{"compound": "AlInCdO4", "space_group": "Imma, #74", "system": "(001) biaxial strain, ε = +4.5%", "method": "DFT-LDA", "harmonic average of the effective mass of holes over crystal directions [m_0]": 1.440}
{"compound": "Ti3Gd2Rb2O10", "space_group": "I4/mmm, #139", "method": "PBE+U", "a [Å]": 3.897, "c [Å]": 30.72}
{"compound": "CuGaO2", "space_group": "P4mm", "method": "PBE+D3(BJ)", "a [Å]": 3.925, "crystal density [g/cm^3]": 5.660, "average nearest-neighbor distance [Å]": 1.993, "lab value": "CuGaO2 (R-3m): density 6.034 g/cm³ (X-ray)"}
{"compound": "CdSiCl6", "system": "two-dimensional crystal", "method": "MACE-MPA-0 (machine-learned potential)", "lowest zone-centre optic mode frequency (negative when imaginary) [cm-1]": 55.87}
{"compound": "ordered W0.5Mo0.5S1.5Te0.5", "space_group": "P3m1, #156", "system": "(0001) biaxial strain, ε = +3%", "method": "PET-OMat-S+D3(BJ) (machine-learned potential)", "strain energy Es [meV/atom]": 24.00, "avg. in-plane stress (+ = tension) [GPa]": 6.553}
{"compound": "NiIrGeSi", "space_group": "P2_1/m, #11", "method": "GGA-PBE", "atomic volume [Å³/atom]": 14.3}
{"compound": "Al2NP", "space_group": "P-3m1, #164", "method": "PET-OMAD-S (machine-learned potential)", "remark": "doubtful: it includes the strain energy of another functional's geometry", "formation energy per atom [eV per atom]": -0.35}
{"compound": "AlGa2Sc3N6", "space_group": "P3m1, #156", "system": "(0001) biaxial strain, ε = -1.5%", "method": "MACE-MPA-0 (machine-learned potential)", "strain energy Es [meV/atom]": 4.120, "avg. in-plane stress (+ = tension) [GPa]": -3.517}
{"compound": "CuAgO", "space_group": "Cmme, #67", "system": "uniaxial strain ∥ [001]: +1%", "method": "HSE", "remark": "doubtful: the step to a band edge, which was taken from another method's bands, may not hold here", "calculated minimum direct band gap [eV]": 1.593}
{"compound": "Bi2HfSrSb2", "space_group": "Aem2, #39", "method": "GGA-PBEsol", "a [Å]": 18.63, "unit-cell parameter b [Å]": 6.197, "c [Å]": 6.073, "crystal density [g/cm^3]": 8.787, "average nearest-neighbor distance [Å]": 3.041, "d_min(Sr–first shell) [Å]": 3.345}
{"compound": "HfTi3CP3", "space_group": "R3m, #160", "system": "uniaxial strain ∥ [0001]: -4.5%", "method": "PBEsol+SOC", "density of states within about 0.2 eV of the Fermi energy [states/eV per atom]": 0.517}
{"compound": "SbNb2AsO10", "space_group": "Pm", "method": "GGA-PBE", "atomic volume [Å³/atom]": 13.5}
{"compound": "Nb2CO2", "system": "sheet, +2% biaxial strain in its plane", "method": "PW91", "density of states within about 0.2 eV of the Fermi energy [states/eV per atom]": 0.199}
{"compound": "Ni2GeSi", "space_group": "Pmm2", "method": "r²SCAN", "density of states within about 0.2 eV of the Fermi energy [states/eV per atom]": 0.287, "average band velocity magnitude at EF [10⁵ m/s]": 6.167}
{"compound": "Pb2Si3C3Sn2", "space_group": "R3m, #160", "method": "r²SCAN+rVV10", "atomic volume [Å³/atom]": 18.3}
{"compound": "half-Heusler MgLiAs", "system": "uniaxial strain ∥ [001]: +0.75%", "method": "PBE+D2", "atomic volume [Å³/atom]": 19.2}
{"compound": "HfSTe", "system": "two-dimensional crystal, biaxial in-plane strain ε = +0.5%", "method": "GGA-PBEsol", "average nearest-neighbor distance [Å]": 2.642, "out-of-plane distance between the outermost atoms [Å]": 3.194, "d_min(S–first shell) [Å]": 2.524, "longest S bond length in the first coordination shell [Å]": 2.524}
{"compound": "CoFe2", "space_group": "R32, #155", "method": "PET-MAD-S 1.6 (machine-learned potential)", "atomic volume [Å³/atom]": 9.9}
{"compound": "K2Mg3Ga3", "space_group": "R3m", "method": "PBE+D3", "density of states within about 0.2 eV of the Fermi energy [states/eV per atom]": 0.307}
{"compound": "ordered Sb2Se0.5S0.5", "space_group": "Pc, #7", "method": "rVV10", "remark": "doubtful: it includes the strain energy of another functional's geometry", "formation energy per atom [eV per atom]": 0.02}
{"compound": "K4CdP2", "space_group": "R-3m", "system": "+0.8% uniaxial strain along [11-20]", "method": "GGA-PBEsol", "remark": "doubtful", "harmonic average of the effective mass of holes over crystal directions [m_0]": 2.211}
{"compound": "Ga2NP", "space_group": "P3m1, #156", "method": "RPBE", "density of states within about 0.2 eV of the Fermi energy [states/eV per atom]": 0.082}
{"compound": "PdNi3Ge2Si2", "space_group": "Pm", "system": "+3% uniaxial strain along [001]", "method": "GGA-PBE", "density of states within about 0.2 eV of the Fermi energy [states/eV per atom]": 0.322}
{"compound": "ordered HfSn0.5Si0.5O4", "space_group": "Immm, #71", "method": "GGA-PBEsol", "effective mass of electrons [m_0]": 0.37}
{"compound": "Ge2Sc2Te5", "space_group": "P-3m1, #164", "method": "GLLB-SC", "calculated minimum direct band gap [eV]": 1.321}
{"compound": "GaN", "space_group": "Fm-3m", "system": "on the lattice of AlN", "method": "revTPSS", "calculated minimum direct band gap [eV]": 4.331, "lab value": "unstrained GaN (P63mc): band gap 3.5 eV (bulk)"}
{"compound": "TiLaO2Te", "space_group": "P4/mmm, #123", "method": "GGA-PBE", "formation energy per atom [eV per atom]": -1.85}
{"compound": "MnBaAsCl", "space_group": "Cm, #8", "system": "biaxially strained by +3.6% in the (001) plane, cell otherwise fixed", "method": "HSE", "highest spin moment of any atom [μ_B]": 4.468}
{"compound": "Li2ZrF6", "space_group": "P-31m", "method": "GGA-PBEsol", "a [Å]": 4.967, "c [Å]": 4.637, "crystal density [g/cm^3]": 3.672, "average nearest-neighbor distance [Å]": 2.014, "lab value": "a = 4.98, c = 4.66 Å (diffraction)"}
{"compound": "Zn3MnLu8", "space_group": "P6_3mc, #186", "method": "GGA-PBE", "formation energy per atom [eV per atom]": -0.14}
{"compound": "ordered HgSe0.5Te0.5", "space_group": "P3m1, #156", "method": "PBE+D3(BJ)", "atomic volume [Å³/atom]": 32.6}
{"compound": "Sn2ZrPb3O9", "space_group": "Pmm2, #25", "system": "biaxially strained by +1% in the (001) plane, cell otherwise fixed", "method": "GGA-PBEsol", "effective mass of electrons [m_0]": 0.38}